DFT results

Compound & Space group & System & Theory & Result & experiment \\
\hline
MgAl2WN4 & P63/mmc & - & HSE06 & formation energy -1.08 eV per atom & - \\
K3As4OBr2Cl4F7 & P1 & - & HSEsol & formation energy -1.79 eV per atom & - \\
tetragonal MnBeO$_{2}$ & I-42d, No. 122 & temperature: 300 & r2SCAN+U & r2SCAN+U BTE 4ph share of heat-carrying phonon scattering at T = 300 K 5.6 %; Λ$_{50}$ (r2SCAN+U phonon BTE, 300 K) 100.7 nm & - \\
ZnGa2GeN4 & Pmc21 & - & G0W0 with spin-orbit coupling & calculated band gap 3.29 eV & ZnGa2GeN4 (alloy, P63mc): band gap 3.02 eV \\
rhombohedral SnBa$_{2}$SbN & R3m, No. 160 & - & rev-vdW-DF2 & density 5.70 g/cm3; E$_{compound}$ − E$_{competing}$ phases 230 meV atom⁻¹ & - \\
AlB2 & P6/mmm & spin-orbit: if heavy & r2SCAN with the coupling to phonons & r2SCAN electronic specific heat coefficient γ, including any spin-orbit correction 1.22 mJ/(mol K²) & - \\
orthorhombic Al$_{4}$ZnON$_{4}$ & Cmc2$_{1}$, No. 36 & - & r2SCAN & κ$_{lat}$ along the a axis at 300 K from the phonon Boltzmann equation in r2SCAN 57.12 W/m-K; κ$_{ph}$(300 K) parallel to b from the Peierls–Boltzmann equation at the r²SCAN level 23.33 W/m-K; c-axis κ$_{lat}$ at 300 K from first-principles Boltzmann transport (r²SCAN) 55.77 W/m-K; MFP below which phonons contribute 50% of κ$_{lat}$ at 300 K (r²SCAN, BTE) 74.1 nm; Tr(κ$_{L}$)/3 of the isotopically pure material at 300 K (BTE, r2SCAN functional) 47.09 W/m-K; 4ph scattering rate Γ$_{4ph}$ normalised by the total rate for heat-carrying modes at 300 K (BTE with r2SCAN force constants) 4.0 % & - \\
hexagonal AlInO$_{3}$ & P6$_{3}$/mmc, No. 194 & (10-12) surface plane & r2SCAN & specific surface energy 1.46 J m-2 & - \\
cubic Pt$_{17}$Co$_{12}$ & I-43m, No. 217 & - & r2SCAN & shear modulus G 58 GPa; Young's modulus 160 GPa & - \\
rhombohedral lithium superoxide & R-3m, No. 166 & - & LDA & maximum on-site magnetic moment 0.27 μ_B; saturation magnetisation μ_0M_s 0.00 T; modulus of the electron spin polarization P(E$_{F}$) 0.00 %; energy by which FM order is favored over the best competing order -8 meV per magnetic atom & - \\
triclinic W$_{4}$Li$_{2}$O$_{8}$I$_{3}$Br$_{7}$ & P-1, No. 2 & temperature: 300 & Boltzmann equation in r2SCAN+rVV10 & direction-averaged lattice thermal conductivity κ$_{L}$ at 300 K from dispersion-corrected r2SCAN 2.25 W/m-K; mean relative spectral width of the phonon modes at 300 K from Boltzmann transport theory at the r²SCAN level 6.90 %; coherence fraction κ$_{C}$/(κ$_{P}$ + κ$_{C}$) at 300 K from r2SCAN BTE calculations 17.00 % & - \\
tetragonal Cd$_{2}$LiNa$_{3}$Ge$_{2}$Se$_{8}$ & P-4, No. 81 & - & HSE06 & calculated min. direct gap 2.61 eV; bandgap calculated with spin–orbit coupling (SOC) 2.55 eV & - \\